Computed values

formula & symmetry & functional & calculated bandgap energy [eV] & expt. \\
\hline
tetragonal germanium oxide & - & GGA-PBEsol & 1.44 & band gap = 4.6 eV (rutile, single crystal, spectroscopic ellipsometry) \\
ordered Mg$_{0.4}$Zn$_{0.6}$O & Imm2, #44 & HSE06@PBE & 3.21 & Mg0.4Zn0.6O (alloy, wurtzite, P63mc): optical gap = 4.35 eV (film, 298 K, approximate, excitonic absorption edge, barrier layers, optical transmittance) \\